Simulation summary

## Li2CrS2Cl in R-3m
r²SCAN results
ρ: 2.86 g cm⁻³
energy relative to competing phases: 4 meV/atom
cohesive energy: 3.86 eV/atom

## ScCuC in Pnma, No. 62
r²SCAN results
K0: 171 GPa

## TaRe3 in Fm-3m, No. 225
r²SCAN results
net magnetization: 0.00 μB per atom

## dipotassium tetraiodozincate in P2_1, No. 4
DD-r2SCANH with spin-orbit coupling results
DD-r²SCANH direct–fundamental gap difference Eg,dir − Eg: 0.00 eV

## YNI in P21/c
r2SCAN+rVV10 results
volume per atom: 24.1 A^3/atom

## LaCeNi2P2 in P-3m1
r²SCAN results
shear modulus: 56 GPa
tensile modulus: 144 GPa

## LiNiFeV2O8 in P-1
r2SCAN+U results
ρ: 4.21 g cm⁻³
energy relative to competing phases: 26 meV/atom

## InAl2P3 in Cmc21
HSE results
volume per atom: 22.0 A^3/atom

## HfRe2 in P6_3/mmc, No. 194
GGA-PBE results
ρ: 17.58 g cm⁻³
energy relative to competing phases: -115 meV/atom
cohesive energy: 7.75 eV/atom
D(EF): 0.76 per eV per atom

## Nd2NiGaO6 in P-1, No. 2
r2SCAN+U results
volume per atom: 11.4 A^3/atom

## rubidium manganese tribromide in P6_3/mmc, No. 194
r2SCAN+U+rVV10 results
volume per atom: 30.8 A^3/atom
measured: volume 31.43 Å³/atom (diffraction)

## Li2Mn7Bi8 in P-3m1
r2SCAN+rVV10 results
ΔEf: -0.09 eV/atom